With r2SCAN, we obtain for the tin silicide Sn3Si5 [P-43m, cubic] (remark: without LO-TO splitting) a highest zone-center phonon of 428 cm-1.

With PBEsol, we obtain for TiO2 (titania) [Fm-3m, cubic] (using the HfO2 cell parameters) a mean distance to the nearest neighbour of 2.174 Å and a mean distance from the Ti site to its 8 nearest neighbours of 2.174 Å.

With PBEsol, we obtain for Cs4V2S5 [Cm] (-1.6% biaxial strain in the (010) plane) a lattice constant a of 11.65 Å, a lattice constant b of 7.924 Å, a lattice constant c of 9.292 Å, a density of 3.080 g/cm³, a mean distance to the nearest neighbour of 2.620 Å and a shortest distance from V to its first shell of neighbours of 2.155 Å.

Calculations on CdSiSb2 [P4/mmm] with PBE yield a formation energy of 0.36 eV/atom.

Calculations on the magnesium zinc oxide MgZnO2 [Pmn21, orthorhombic] with PBEsol yield a lattice constant a of 3.269 Å, a lattice constant b of 5.607 Å, a lattice constant c of 5.175 Å, a density of 4.260 g/cm³, a mean distance to the nearest neighbour of 1.970 Å and a shortest distance from Zn to its first shell of neighbours of 1.972 Å.

As measured, Si (Fd-3m) has a volume of 20.02 Å³/atom (diffraction). Calculations on Si (elemental silicon) [Cmcm, orthorhombic] with rev-vdW-DF2 yield a volume of 16.1 Å³/atom.

With r2SCAN, we obtain for the lithium copper sulfide LiCuS [P63/mmc, hexagonal] (+3% equibiaxial strain in (0001)) an electron effective mass of 0.19 m_e.

Calculations on TiW2NbSi4 [Pmm2] (+1% uniaxial strain along [010]) with LDA yield a density of states within about 0.2 eV of the Fermi level of 0.475 states/eV per atom.

Calculations on a sheet of BiGeS4Sb with PBEsol (remark: doubtful: the gap is so narrow that the bands may be crossed or inverted) yield a theoretical band gap of 0.03 eV.

Calculations on a sheet of tungsten molybdenum sulfide WMoS4 (biaxial strain ε_∥ = -0.5%) with r2SCAN yield an ionization potential of 6.00 eV.

With PBE, we obtain for Li2TaNbO6 [Amm2] a hole mass (harmonic mean over directions) of 3.284 m_e.

Calculations on the cadmium tin selenide CdSnSe2 [P4mm, tetragonal] with rev-vdW-DF2 yield a density of states within about 0.2 eV of the Fermi level of 0.219 states/eV per atom and a mean Fermi velocity of 4.428 10⁵ m/s.